{"compound": "ordered Mg0.25Cd0.5Hg0.25S", "space_group": "P3m1, trigonal", "method": "r2SCAN", "remark": "doubtful: two programs disagree under PBEsol", "lattice thermal conductivity along the c axis at 300 K [W/(m K)]": 1.503}
{"compound": "BeHgS2 (beryllium mercury sulfide)", "space_group": "Cm, monoclinic", "system": "ε_biax = +1.5% in the (001) plane", "method": "PET-OMat-S (machine-learned potential)", "volume [Å³/atom]": 20.1}
{"compound": "YAu3B2 (yttrium gold boride)", "space_group": "P6/mmm, hexagonal", "method": "PET-OMat-S (machine-learned potential)", "formation energy [eV/atom]": 0.11}
{"compound": "Ni3In2Ag intermetallic", "space_group": "P6/mmm, hexagonal", "method": "HSE06", "density of states within about 0.2 eV of the Fermi level [states/eV per atom]": 0.458}
{"compound": "CdRh2Sn", "space_group": "Fm-3m", "method": "PBEsol", "density of states within about 0.2 eV of the Fermi level [states/eV per atom]": 0.651, "mean Fermi velocity [10⁵ m/s]": 3.782}
{"compound": "BaCuSn intermetallic", "space_group": "P63/mmc, hexagonal", "method": "LDA (VWN)", "density of states within about 0.2 eV of the Fermi level [states/eV per atom]": 0.842}
{"compound": "ordered BeZn1.5Cd0.5SeTe2", "space_group": "C2, monoclinic", "method": "r2SCAN", "mean electron effective mass [m_e]": 0.16}
{"compound": "ZnInAsSe", "space_group": "R3m, rhombohedral", "system": "ε_biax = +1% in the (0001) plane", "method": "r²SCAN+D3(BJ)", "computed smallest direct gap [eV]": 0.593}
{"compound": "KCoO2 (potassium cobalt oxide)", "space_group": "P4/nmm, tetragonal", "system": "ε_biax = +2% in the (001) plane", "method": "r2SCAN", "remark": "not the ground state; doubtful: two programs disagree under PBEsol; without LO-TO splitting", "highest zone-center phonon frequency [cm-1]": 781}
{"compound": "Sr5MgSe4S2", "space_group": "C2/m, monoclinic", "method": "PBEsol+D3(BJ)", "remark": "doubtful: it includes the strain energy of another functional's geometry", "energy of mixing from Sr5MgS6 and Sr5MgSe6 in the C2/m structure [meV/atom]": 8.077}
{"compound": "Ta3VW4 intermetallic", "space_group": "Cmmm, orthorhombic", "method": "PBEsol", "phonon-limited resistivity at 300 K [μΩ cm]": 6.9}
{"compound": "stishovite (silica)", "system": "-1% [100] uniaxial strain", "method": "r2SCAN", "remark": "without LO-TO splitting", "highest zone-center phonon frequency [cm-1]": 964, "measured": "unstrained SiO2 (rutile (stishovite), P42/mnm): highest zone-centre phonon 967 cm⁻¹ (Raman scattering)"}
{"compound": "K2YO6Cl", "space_group": "Fm-3m, cubic", "method": "MACE-MPA-0 (machine-learned potential)", "lowest optical phonon at the zone centre (negative if imaginary) [cm⁻¹]": -243.8}
{"compound": "Zr3MnO", "space_group": "Pm-3m", "method": "r2SCAN", "remark": "without LO-TO splitting", "highest zone-center phonon frequency [cm-1]": 513}
{"compound": "GaBNSb", "space_group": "Pmc21, orthorhombic", "method": "HSE06", "volume [Å³/atom]": 17.3}
{"compound": "La4GaPS2", "space_group": "P2/m, monoclinic", "system": "at the lattice parameters of Y4GaPS2", "method": "HSE06", "computed band gap [eV]": 0.00}